Within MACE-MPA-0 (machine-learned potential), orthorhombic HfCoGe in Pnma, orthorhombic (+1.2% biaxial strain in the (001) plane) is found to have a strain energy of 3.288 meV atom⁻¹ and an average of the two in-plane principal stresses (tension taken as positive) of 2.851 GPa.

Within PBEsol, SrO in P63/mmc (+1% biaxial strain in the (11-20) plane) is found to have a hole effective mass mh* harmonically averaged over directions of 0.755 m₀, a median optical transition energy E_med of 8.088 eV, a strain energy of 1.833 meV atom⁻¹ and an average of the two in-plane principal stresses (tension taken as positive) of 1.907 GPa.

triclinic BaSrAg2O8 in P1, triclinic (on the lattice of BaSrCu2O8) was studied in GW (G₀W₀@r²SCAN), where its computed minimum vertical band gap equals 2.111 eV.

Within r2SCAN, orthorhombic Sn5Pb2Si3 in Imm2, orthorhombic is found to have a D(E) averaged from about 0.2 eV below to about 0.2 eV above EF of 0.150 states/eV per atom.

tetragonal RuGa2 in P4/mmm, tetragonal was studied in RPA@r²SCAN, where its ΔHf equals -0.2 eV atom⁻¹. Experiment gives RuGa2 (Fddd) a formation enthalpy of -123 kJ/mol (give or take 0.017, by direct synthesis calorimetry).

CuAs3O8 in C2/m was studied in PBEsol, where its lowest q = 0 optical phonon frequency ν_opt (minus sign if imaginary) equals 28.28 1/cm.

Within PET-MAD-S 1.6 (machine-learned potential), Rb2Cd2SbBi in P4mm is found to have a cell volume per atom of 35 Å^3/atom.

tetragonal Ba3GeO4 in P4/mmm, tetragonal was studied in PBEsol, where its conduction-band effective mass equals 0.30 m₀.